## zinc blende Si0.5Ge0.5, -0.5% biaxial strain in the (001) plane
DFT-LDA results
volume: 20.5 A^3/atom

## NaCl-type strontia
PET-OMAD-S+D3(BJ) (machine-learned potential) results
volume: 16.3 A^3/atom
observed: volume 14.99 Å³/atom (diffraction)

## hexagonal La2O3 [P-3m1], at 8 GPa
r2SCAN meta-GGA results
volume: 15.4 A^3/atom
observed: La2O3 (Ia-3) at ambient pressure: volume 18.62 Å³/atom (diffraction)

## Cd3ZnLi4As4 [#215]
GGA-PBEsol results
volume: 19.4 A^3/atom

## CuAu-ordered GaAlN2 [P-4m2]
GGA-PBE results
volume: 11.2 A^3/atom

## antifluorite sodium telluride, +1.6% uniaxial strain along [110]
PET-OMat-S (machine-learned potential) results
volume: 33.1 A^3/atom
observed: unstrained Na2Te (Fm-3m): volume 32.60 Å³/atom (diffraction)

## In3P2As [P3m1]
GGA-PBE results
volume: 27.4 A^3/atom

## hcp cadmium metal
PBE+D3 results
volume: 21.7 A^3/atom
observed: volume 21.59 Å³/atom (diffraction)

## Ga2ScYN4 [#99]
PET-OMat-S+D3(BJ) (machine-learned potential) results
volume: 11.5 A^3/atom

## A15 Ta3Sb
SevenNet-0 (machine-learned potential) results
volume: 18.6 A^3/atom
observed: volume 18.24 Å³/atom (diffraction)

## antifluorite magnesium silicide, +1% biaxial strain in the (110) plane
PET-OMAD-S (machine-learned potential) results
volume: 21.4 A^3/atom
observed: unstrained Mg2Si (Fm-3m): volume 21.22 Å³/atom (diffraction)

## hcp scandium, at 3 GPa
GGA-PBE results
volume: 23.4 A^3/atom
observed: Sc (P63/mmc) at ambient pressure: volume 25.00 Å³/atom (diffraction)

## ordered In0.5Al0.5N [#160]
revPBE+D3(BJ) results
volume: 12.8 A^3/atom

## magnesium germanium nitride [#160], -1.5% biaxial strain in the (0001) plane
PET-MAD-S 1.6 (machine-learned potential) results
volume: 11.7 A^3/atom

## L12 MgAg3 [#221]
PET-OMAD-S (machine-learned potential) results
volume: 16.9 A^3/atom
observed: volume 17.34 Å³/atom (diffraction)

## yttrium nickel borocarbide [#139]
MACE-MPA-0 (machine-learned potential) results
volume: 10.8 A^3/atom

## Bi3Ba [#221]
PET-OMAD-S (machine-learned potential) results
volume: 32.4 A^3/atom

## B2AsSb [#115]
GGA-PBEsol results
volume: 15.6 A^3/atom

## Al2NP [#26]
PET-OMat-S (machine-learned potential) results
volume: 15.0 A^3/atom

## CdSb2O6 [#162]
PET-OMat-S (machine-learned potential) results
volume: 13.5 A^3/atom

## rutile stannic oxide [#136], at 12 GPa
LAK results
volume: 11.6 A^3/atom
observed: SnO2 (P42/mnm) at ambient pressure: volume 11.91 Å³/atom (diffraction)

## cubic aluminum nitride [#216]
DFT-LDA results
volume: 10.2 A^3/atom
observed: AlN (P63mc): volume 10.43 Å³/atom (diffraction)

## Na4HI3 [#221]
DFT-LDA results
volume: 28.6 A^3/atom

## ordered Sc0.5In0.5N [#123]
r2SCAN meta-GGA results
volume: 12.1 A^3/atom